Calculated properties

CoNiSi4 in P4/mmm was studied in DFT-r2SCAN, where its electron-phonon interaction constant λel-ph equals 0.22, its relative contribution of the three lowest phonon branches to λ equals 32 %, its critical temperature for superconductivity equals 0.00 K, its superconducting Tc from anisotropic theory equals 0.00 K, its phonon-enhanced Sommerfeld coefficient equals 3.0 mJ/(K² mol of formula units) and its total density of states at EF (spin up + spin down) equals 0.17 per eV per atom. Within DFT-r2SCAN, CaIr2Ge2 in I4/mmm is found to have an electron-phonon interaction constant λel-ph of 0.24, a relative contribution of the three lowest phonon branches to λ of 38 %, a critical temperature for superconductivity of 0.00 K, a superconducting Tc from anisotropic theory of 0.00 K, a phonon-enhanced Sommerfeld coefficient of 3.7 mJ/(K² mol of formula units) and a total density of states at EF (spin up + spin down) of 0.25 per eV per atom. Mo2C in Pbcn was studied in DFT-r2SCAN, where its electron-phonon interaction constant λel-ph equals 0.69, its relative contribution of the three lowest phonon branches to λ equals 14 %, its critical temperature for superconductivity equals 6.3 K, its superconducting Tc from anisotropic theory equals 6.5 K, its critical temperature Tc estimated with McMillan's equation equals 6.9 K and its Allen–Dynes Tc equals 7.2 K. In the lab, it shows an electron–phonon coupling constant of 0.51 (polycrystal, by McMillan's formula, inverted McMillan formula) and a superconducting temperature of 4.05 K (alpha-Mo2C, orthorhombic, polycrystal, onset; nominal composition Mo0.65C0.35). Within PBEsol + spin-orbit coupling, YAgSn in P63mc is found to have an electron-phonon interaction constant λel-ph of 0.09, a relative contribution of the three lowest phonon branches to λ of 20 %, a critical temperature for superconductivity of 0.00 K, a superconducting Tc from anisotropic theory of 0.00 K, a phonon-enhanced Sommerfeld coefficient of 1.1 mJ/(K² mol of formula units) and a total density of states at EF (spin up + spin down) of 0.15 per eV per atom. Within DFT-r2SCAN, La6Pd13Zn4 in Im-3m is found to have an electron-phonon interaction constant λel-ph of 0.25, a relative contribution of the three lowest phonon branches to λ of 10 %, a critical temperature for superconductivity of 0.00 K, a superconducting Tc from anisotropic theory of 0.00 K, a phonon-enhanced Sommerfeld coefficient of 25 mJ/(K² mol of formula units) and a total density of states at EF (spin up + spin down) of 0.37 per eV per atom. L21 NdAu2In was studied in DFT-r2SCAN, where its electron-phonon interaction constant λel-ph equals 1.07, its relative contribution of the three lowest phonon branches to λ equals 75 %, its superconducting transition temperature neglecting 4f magnetic moments equals 2.4 K, its anisotropic superconducting Tc neglecting 4f magnetic moments equals 2.5 K, its McMillan estimate of Tc with the 4f electrons treated as non-magnetic equals 2.6 K and its superconducting Tc^AD with 4f magnetism ignored equals 2.8 K. Zr4BN3 in Pm-3m was studied in DFT-r2SCAN, where its electron-phonon interaction constant λel-ph equals 0.61, its relative contribution of the three lowest phonon branches to λ equals 29 %, its critical temperature for superconductivity equals 5.3 K, its superconducting Tc from anisotropic theory equals 6.0 K, its critical temperature Tc estimated with McMillan's equation equals 6.1 K and its Allen–Dynes Tc equals 6.3 K. Nb2InC MAX phase in P63/mmc was studied in DFT-r2SCAN, where its electron-phonon interaction constant λel-ph equals 0.39, its relative contribution of the three lowest phonon branches to λ equals 10 %, its critical temperature for superconductivity equals 0.33 K, its superconducting Tc from anisotropic theory equals 0.37 K, its critical temperature Tc estimated with McMillan's equation equals 0.37 K and its Allen–Dynes Tc equals 0.38 K. In experiments on it, the superconducting temperature is 7.5 K. Within DFT-r2SCAN, Mg2AgAu4Zn in P4/mmm is found to have an electron-phonon interaction constant λel-ph of 0.38, a relative contribution of the three lowest phonon branches to λ of 31 %, a critical temperature for superconductivity of 0.00 K, a superconducting Tc from anisotropic theory of 0.10 K, a phonon-enhanced Sommerfeld coefficient of 6.6 mJ/(K² mol of formula units) and a total density of states at EF (spin up + spin down) of 0.25 per eV per atom. YRhGe in Pnma was studied in DFT-r2SCAN, where its electron-phonon interaction constant λel-ph equals 0.38, its relative contribution of the three lowest phonon branches to λ equals 22 %, its critical temperature for superconductivity equals 0.18 K, its superconducting Tc from anisotropic theory equals 0.21 K, its critical temperature Tc estimated with McMillan's equation equals 0.20 K and its Allen–Dynes Tc equals 0.21 K. Within DFT-r2SCAN, Y2Sc2O in P4/mmm is found to have an electron-phonon interaction constant λel-ph of 0.55, a relative contribution of the three lowest phonon branches to λ of 39 %, a critical temperature for superconductivity of 1.6 K, a superconducting Tc from anisotropic theory of 2.0 K, a critical temperature Tc estimated with McMillan's equation of 1.8 K and an Allen–Dynes Tc of 1.8 K. MnCoSi in P-62m was studied in DFT-PBEsol, where its electron-phonon coupling strength in the minority spin channel equals 0.71 and its transport e-ph coupling strength of minority-spin electrons equals 0.73. Ba2IrCu in R3m was studied in DFT-r2SCAN, where its electron-phonon interaction constant λel-ph equals 0.09, its relative contribution of the three lowest phonon branches to λ equals 36 %, its critical temperature for superconductivity equals 0.00 K, its superconducting Tc from anisotropic theory equals 0.00 K, its phonon-enhanced Sommerfeld coefficient equals 3.4 mJ/(K² mol of formula units) and its total density of states at EF (spin up + spin down) equals 0.33 per eV per atom. Within DFT-r2SCAN, HfTa2C3 in Immm is found to have an electron-phonon interaction constant λel-ph of 0.66, a relative contribution of the three lowest phonon branches to λ of 38 %, a critical temperature for superconductivity of 5.2 K, a superconducting Tc from anisotropic theory of 5.3 K, a critical temperature Tc estimated with McMillan's equation of 6.3 K and an Allen–Dynes Tc of 6.5 K. MgAg2In in Fm-3m was studied in DFT-r2SCAN, where its electron-phonon interaction constant λel-ph equals 0.31, its relative contribution of the three lowest phonon branches to λ equals 53 %, its critical temperature for superconductivity equals 0.00 K, its superconducting Tc from anisotropic theory equals 0.00 K, its phonon-enhanced Sommerfeld coefficient equals 2.5 mJ/(K² mol of formula units) and its total density of states at EF (spin up + spin down) equals 0.20 per eV per atom. ScPt5Si in P4/mmm was studied in PBEsol + spin-orbit coupling, where its electron-phonon interaction constant λel-ph equals 0.19, its relative contribution of the three lowest phonon branches to λ equals 29 %, its critical temperature for superconductivity equals 0.00 K, its superconducting Tc from anisotropic theory equals 0.00 K, its phonon-enhanced Sommerfeld coefficient equals 8.3 mJ/(K² mol of formula units) and its total density of states at EF (spin up + spin down) equals 0.42 per eV per atom. ScZrBi in P4/nmm was studied in PBEsol + spin-orbit coupling, where its electron-phonon interaction constant λel-ph equals 0.47, its relative contribution of the three lowest phonon branches to λ equals 37 %, its critical temperature for superconductivity equals 0.56 K, its superconducting Tc from anisotropic theory equals 0.64 K, its critical temperature Tc estimated with McMillan's equation equals 0.70 K and its Allen–Dynes Tc equals 0.72 K. HfZr4C5 in I4/mmm was studied in PBEsol + spin-orbit coupling, where its electron-phonon interaction constant λel-ph equals 0.16, its relative contribution of the three lowest phonon branches to λ equals 10 %, its critical temperature for superconductivity equals 0.00 K, its superconducting Tc from anisotropic theory equals 0.00 K, its phonon-enhanced Sommerfeld coefficient equals 3.3 mJ/(K² mol of formula units) and its total density of states at EF (spin up + spin down) equals 0.12 per eV per atom. W3Mo in Fm-3m was studied in PBEsol + spin-orbit coupling, where its electron-phonon interaction constant λel-ph equals 0.28, its relative contribution of the three lowest phonon branches to λ equals 25 %, its critical temperature for superconductivity equals 0.00 K, its superconducting Tc from anisotropic theory equals 0.00 K, its phonon-enhanced Sommerfeld coefficient equals 4.9 mJ/(K² mol of formula units) and its total density of states at EF (spin up + spin down) equals 0.41 per eV per atom. BaSrSi2 in Amm2 was studied in DFT-r2SCAN, where its electron-phonon interaction constant λel-ph equals 0.17, its relative contribution of the three lowest phonon branches to λ equals 24 %, its critical temperature for superconductivity equals 0.00 K, its superconducting Tc from anisotropic theory equals 0.00 K, its phonon-enhanced Sommerfeld coefficient equals 2.9 mJ/(K² mol of formula units) and its total density of states at EF (spin up + spin down) equals 0.27 per eV per atom. Within DFT-r2SCAN, Co3SnGe2 in P6/mmm is found to have an electron-phonon interaction constant λel-ph of 0.25, a relative contribution of the three lowest phonon branches to λ of 29 %, a critical temperature for superconductivity of 0.00 K, a superconducting Tc from anisotropic theory of 0.00 K, a phonon-enhanced Sommerfeld coefficient of 5.7 mJ/(K² mol of formula units) and a total density of states at EF (spin up + spin down) of 0.32 per eV per atom. Within DFT-r2SCAN, CuAl2-type Ta2Ni in I4/mcm is found to have an electron-phonon interaction constant λel-ph of 0.55, a relative contribution of the three lowest phonon branches to λ of 32 %, a critical temperature for superconductivity of 1.6 K, a superconducting Tc from anisotropic theory of 1.8 K, a critical temperature Tc estimated with McMillan's equation of 1.8 K and an Allen–Dynes Tc of 1.9 K. As measured, it has a superconducting temperature of 0.9 K (C16). Within DFT-r2SCAN, LaNi2Si2 in I4/mmm is found to have an electron-phonon interaction constant λel-ph of 0.46, a relative contribution of the three lowest phonon branches to λ of 45 %, a critical temperature for superconductivity of 0.73 K, a superconducting Tc from anisotropic theory of 0.84 K, a critical temperature Tc estimated with McMillan's equation of 0.84 K and an Allen–Dynes Tc of 0.86 K. Within DFT-r2SCAN, ErZn12 in I4/mmm is found to have an electron-phonon interaction constant λel-ph of 0.29, a relative contribution of the three lowest phonon branches to λ of 20 %, a superconducting transition temperature neglecting 4f magnetic moments of 0.00 K, an anisotropic superconducting Tc neglecting 4f magnetic moments of 0.00 K, a phonon-enhanced Sommerfeld coefficient of 6.7 mJ/(K² mol of formula units) and a total density of states at EF (spin up + spin down) of 0.17 per eV per atom.